Calculated properties

In the lab, HfCo (Pm-3m) shows a formation enthalpy of -95 kJ/mol (experimental value quoted from Guo and Kleppa). Calculations on B2 HfCo (Pm-3m) with DFT-PBEsol yield a formation energy per atom of -0.38 eV per atom.

Measurements on Mg3Bi2 (P-3m1) find a formation enthalpy of -155 kJ/mol (La2O3 type (D5_2), 298 K). Calculations on α-magnesium bismuthide (P-3m1, #164) with revPBE yield a formation energy per atom of -0.22 eV per atom.

In experiments on MgTiO3 (R-3), the formation enthalpy is -1576.2 kJ/mol. Calculations on geikielite (MgTiO3) (R-3) with r²SCAN+rVV10 yield a formation energy per atom of -3.29 eV per atom.

Calculations on cesium silver antimony chloride double perovskite (Fm-3m, #225) with rVV10 yield a formation energy per atom of -1.50 eV per atom.

With BLYP, we obtain for YCd4O(BO3)3 (Cm, #8) a formation energy per atom of -2.11 eV per atom.

Measurements on SrC2 (I4/mmm) find a formation enthalpy of -84.5 kJ/mol (tetragonal, 298 K). With DFT-HSE06, we obtain for CaC2-type strontium carbide a formation energy per atom of -0.01 eV per atom.

Calculations on half-Heusler HoNiSb with optB88-vdW yield a formation energy per atom of -0.93 eV per atom.

Calculations on cadmoindite (cadmium indium sulfide) with PBE0 yield a formation energy per atom of -0.75 eV per atom.

With HSE06+D3, we obtain for BaLa2ZnO5 (I4/mcm, #140) a formation energy per atom of -3.01 eV per atom.

Experiment gives TaCl3 (phase not stated) a formation enthalpy of -553.12 kJ/mol (298 K). Calculations on TaCl3 (C2/m) with BEEF-vdW yield a formation energy per atom of -1.27 eV per atom.

Experiment gives MgCu2 (Fd-3m) a formation enthalpy of -33.9 kJ/mol (MgCu2 type (C15), 298 K). With PET-MAD (a learned potential that was trained on r²SCAN), at its own relaxed structure and not DFT's, we obtain for C15 MgCu2 a formation energy per atom of -0.14 eV per atom.

With revPBE+D3, we obtain for Sr4V2O4(Se2O5)(SeO3)4 (Fdd2, #43) a formation energy per atom of -1.74 eV per atom.

Calculations on IrSn2 (Fm-3m, #225) with optB88-vdW yield a formation energy per atom of -0.25 eV per atom.

Calculations on MoSi2-type Hf2Cu (I4/mmm, #139) with DFT (LDA) yield a formation energy per atom of -0.16 eV per atom.

In the lab, CeN (Fm-3m) shows a formation enthalpy of -326.6 kJ/mol (298 K). Calculations on rock salt cerium nitride with optB86b-vdW yield a formation energy per atom of -1.64 eV per atom.

With r²SCAN+rVV10, we obtain for Heusler Pd2ZrAl (Fm-3m) a formation energy per atom of -0.82 eV per atom.